{"compound": "BiBrO₂Sr", "space_group": "P2₁/m", "method": "GGA-PBEsol", "volume per atom [A^3/atom]": 22.6, "measured": "BiBrO2Sr (Cmcm): volume = 20.88 Å³/atom (diffraction)"}